Computed values

We ran r²SCAN on CsCl-type InY and found that its volume is 26.5 Å³/atom. Measurements on it find a volume of 27.65 Å³/atom (diffraction).
When O4Sn2Ti (P4_2/mbc, no. 135) (start: r²SCAN) is calculated with GW (G0W0 from r²SCAN), the computed band gap is 2.47 eV. Experiment gives it a band gap of 1.5 eV (powder, surface photovoltage spectroscopy).
When Ru3IrO8 (Immm) is calculated with r²SCAN+DMFT at 600 K, paramagnetic, with an assumed rate for phonons (remark: with mostly assumed scattering), the resistivity at 600 K by DMFT is 69 μΩ cm and the Seebeck coefficient at 600 K by DMFT is -7.5 μV/K.
When Ba2CuPd (R3m, no. 160) is calculated with r²SCAN, the product of λ and the phonons' mean square energy is 28.6 meV² and the logarithmic mean energy of the phonons that couple in r2SCAN is 7.8 meV.
We ran r²SCAN, harmonic on AlInO4Zn (Cmcm, no. 63) and found that its root-mean-square displacement of In along one axis at 298 K by r2SCAN is 0.0637 Å.
When Cs2Pd3S4 (Fmmm) is calculated with HSE06, on the structure from r²SCAN+rVV10, the electronic permittivity in HSE06 is 5.61.
When Ag2ZnGeTe4 (I-4) (temperature: 300) is calculated with Boltzmann equation in PBEsol, the mean width of the phonons, as a share of their frequency, at 300 K by the Boltzmann equation in PBEsol is 3.23 % and the share of the lattice thermal conductivity that is tunnelling between modes at 300 K by the Boltzmann equation in PBEsol is 3.95 %.
We ran Boltzmann equation in r²SCAN+rVV10 on Sb2Se3 (P2_1/c, no. 14) and found that its share of the lattice thermal conductivity that is tunnelling between modes at 300 K by the Boltzmann equation in r2SCAN is 8.29 %, its ratio of the lattice thermal conductivity in r2SCAN with dispersion forces at 300 K in the best direction to that in the worst is 2.92, its lattice thermal conductivity in its worst direction at 300 K by the Boltzmann equation in r2SCAN is 0.60 W/(m K), its mean width of the phonons, as a share of their frequency, in r2SCAN with dispersion forces at 300 K is 1.9 % and its mean lattice thermal conductivity at 300 K by the Boltzmann equation in r2SCAN is 1.21 W/(m K). In experiments on Sb2Se3 (Pnma), the thermal conductivity is 1 W/(m K) (300 K).
We ran r²SCAN+rVV10 on Ge6Pr2Zn3 (Cmcm, no. 63) and found that its volume is 19.7 Å³/atom. Experimentally, it has a volume of 19.79 Å³/atom (293 K, diffraction).
When olivine GeNaO4Y is calculated with r²SCAN, the density is 4.27 g/cm³, the energy above competing phases is -39 meV/atom and the cohesive energy is 5.61 eV/atom. Experiment gives GeNaO4Y (γ-Ca2SiO4 type, Pna21) a density of 4.15 g/cm³ (single crystal, X-ray density, X-ray diffraction).
We ran r²SCAN on Na4O4Si (P-1, no. 2) and found that its energy of formation is -2.28 eV/atom. As measured, it has a formation enthalpy of -2083 kJ/mol (298 K).
When kusachiite (Bi2CuO4) is calculated with r²SCAN, the density is 8.58 g/cm³, the energy above competing phases is -25 meV/atom and the cohesive energy is 3.99 eV/atom. In experiments on it, the density is 8.56 g/cm³.
When B2Fe5Si (I4/mcm, no. 140) is calculated with r²SCAN+DMFT at 600 K with a fixed double counting, paramagnetic, from the conductivity under 0.5 eV, the plasma energy of the conductivity under 0.5 eV by DMFT is 4.07 eV.
We ran r²SCAN on MnP-type TeZr (Pnma, no. 62) and found that its net moment is 0.00 μB/atom.
When the (100) surface of Ag8SiS6 (Pna21) is calculated with r²SCAN (remark: perhaps lowered by a distortion), the surface energy is 0.39 J/m2.
When InLiSTe (I2_12_12_1, no. 24) is calculated with r²SCAN's bands fitted to HSE06's (with spin-orbit coupling), the band gap of the bands used, in HSE06 with spin-orbit coupling is 2.27 eV.
We ran HSE06+D3 on MgSn(BO3)2 (R-3) and found that its computed least direct gap is 6.17 eV, its density is 4.61 g/cm³ and its energy above competing phases is -18 meV/atom.
We ran r²SCAN on ScPt8P2 (C2/m) and found that its energy of formation is -0.63 eV/atom.
We ran r²SCAN on Cd3O4Rb2 (Cm, no. 8) and found that its bulk modulus is 50 GPa.
When the (02-27) facet of Ti4V3 (R-3m, no. 166) is calculated with r²SCAN, the work function is 3.55 eV.
We ran r²SCAN on AgY3 (Pnma, no. 62) and found that its shear modulus is 23 GPa and its Young's modulus is 58 GPa.
When AgSe2Sn (R-3m, no. 166) is calculated with Eliashberg theory (on r²SCAN's linear response, with PBEsol's spin-orbit correction), the Sommerfeld coefficient γ in r2SCAN, with any correction for spin-orbit coupling is 3.55 mJ/(mol K²), the superconducting temperature by anisotropic Eliashberg theory in r2SCAN, with any correction for spin-orbit coupling is 1.4 K, the electron-phonon coupling λ is 0.557, the superconducting temperature by isotropic Eliashberg theory in r2SCAN, with any correction for spin-orbit coupling is 1.3 K, the London penetration depth without defects in r2SCAN, with any correction for spin-orbit coupling is 51 nm and the coherence length without defects in r2SCAN, with any correction for spin-orbit coupling is 620 nm.
When AcClO (P4/nmm, no. 129) is calculated with r²SCAN, the lattice thermal conductivity along a at 300 K by the Boltzmann equation in r2SCAN is 7.14 W/(m K), the lattice thermal conductivity along b at 300 K by the Boltzmann equation in r2SCAN is 7.14 W/(m K), the lattice thermal conductivity along c at 300 K by the Boltzmann equation in r2SCAN is 2.20 W/(m K), the free path beyond which half of the heat is carried at 300 K by the Boltzmann equation in r2SCAN is 15.3 nm, the mean lattice thermal conductivity with one isotope of each element at 300 K by the Boltzmann equation in r2SCAN is 5.54 W/(m K) and the share of the heat-carrying phonons' scattering that is by four-phonon collisions at 300 K by the Boltzmann equation in r2SCAN is 9.4 %.
When the (0 0 1) facet of Hf3Si3Zn (C2/m, no. 12) is calculated with r²SCAN, the surface energy is 1.52 J/m2.